Simulation summary

| crystal | space group | case | method | remark | result | experiment |
|---|---|---|---|---|---|---|
| BaFe2H6 | P6/mmm | - | PBEsol | without LO-TO splitting | highest optical phonon frequency at Γ 1354 1/cm | - |
| Fe | Fm-3m | (111) surface, 7.9 Å film | PBEsol | - | workfunction 5.4 eV | Fe (Im-3m): work function 4.81 eV ((111) face) |
| TaCo2 | Fd-3m | point defect Cr_Co, 1-in-16 replacement | optB88-vdW | doubtful | cell spin magnetic moment 0.018 μB; largest atomic spin magnetic moment 0.001 μB | - |
| NaRuF6 | C2 | - | PBEsol | - | atomic volume 15 Å³/atom | - |
| Pb3Sn2S4Se | Imm2 | neutral point defect V_Sn (site 2 of 2), 30 atoms/cell | r2SCAN | - | computed HOMO-LUMO gap 0.121 eV | - |
| Pb2CdSe2Te | P-3m1 | - | PBEsol | - | lowest zone-centre optic mode frequency (negative when imaginary) 51.76 1/cm | - |
| SnGe2 | Pmm2 | neutral point defect V_Ge (site 4 of 8), 24 atoms/cell | PBEsol | - | DOS near EF (about ±0.4 eV) 0.277 states/eV per atom | - |
| Fe3Mo3Co | I4mm | - | PBEsol+DMFT | - | max. long-lived d moment (PM state) 1.661 μB; largest instantaneous d-shell moment m_inst 2.235 μB | - |